DFT results

We ran r²SCAN on ordered NiGa0.5Al0.5 (Fm-3m, no. 225) (remark: without LO-TO splitting) and found that its highest-frequency Γ mode without LO–TO splitting is 315 cm-1. Measurements on unstrained GaN (F-43m) find a highest zone-centre phonon of 552 cm⁻¹. We ran GGA-PBEsol on GaN (R3m) (on the lattice of AlN) (remark: without LO-TO splitting) and found that its highest-frequency Γ mode without LO–TO splitting is 774 cm-1. We ran HSE on LiHSe (Cc) (-1.6% uniaxial strain along [001]) (remark: without LO-TO splitting) and found that its highest-frequency Γ mode without LO–TO splitting is 2393 cm-1. When CsRbHOCl (P1, no. 1) is calculated with MACE-MPA-0 (machine-learned potential) (remark: without LO-TO splitting), the highest-frequency Γ mode without LO–TO splitting is 3687 cm-1. We ran GGA-PBEsol on the La-Ir compound LaIr2 (Fd-3m, no. 227) (remark: without LO-TO splitting) and found that its highest-frequency Γ mode without LO–TO splitting is 199 cm-1. When GaAlB2N4 (Amm2, no. 38) is calculated with r²SCAN (remark: without LO-TO splitting), the highest-frequency Γ mode without LO–TO splitting is 952 cm-1. We ran GGA-PBEsol on CdZn2S2Se (Imm2, no. 44) (remark: without LO-TO splitting) and found that its highest-frequency Γ mode without LO–TO splitting is 308 cm-1. When PdGa2F6 (palladium gallium fluoride) (Fm-3m, no. 225) is calculated with GGA-PBEsol (remark: without LO-TO splitting), the highest-frequency Γ mode without LO–TO splitting is 593 cm-1. When ordered GaP0.5Sb0.5 (C2/m, no. 12) is calculated with GGA-PBEsol (remark: without LO-TO splitting), the highest-frequency Γ mode without LO–TO splitting is 194 cm-1. We ran HSE on LaRu2SiAs (I4mm, no. 107) (at 6 GPa) (remark: without LO-TO splitting) and found that its highest-frequency Γ mode without LO–TO splitting is 394 cm-1. When ordered Cs0.5Rb1.5Te (P-4m2, no. 115) is calculated with GGA-PBEsol (remark: without LO-TO splitting), the highest-frequency Γ mode without LO–TO splitting is 85 cm-1. When rhombohedral perovskite BiAlO3 is calculated with GGA-PBEsol (remark: without LO-TO splitting), the highest-frequency Γ mode without LO–TO splitting is 720 cm-1. When Sr2LaFeO6 (strontium lanthanum iron oxide) (Fm-3m, no. 225) is calculated with MACE-MPA-0 (machine-learned potential) (remark: not the ground state; without LO-TO splitting), the highest-frequency Γ mode without LO–TO splitting is 606 cm-1. We ran GGA-PBEsol on In2GaAsPSb (Cm) (+1.12% shear strain between [100] and [010]) (remark: without LO-TO splitting) and found that its highest-frequency Γ mode without LO–TO splitting is 336 cm-1. We ran MACE-MPA-0 (machine-learned potential) on Ag2HgZrS2TeSe (P1, no. 1) (remark: without LO-TO splitting) and found that its highest-frequency Γ mode without LO–TO splitting is 312 cm-1. When Pb2SeTe (P-3m1) is calculated with MACE-MPA-0 (machine-learned potential) (remark: without LO-TO splitting), the highest-frequency Γ mode without LO–TO splitting is 126 cm-1.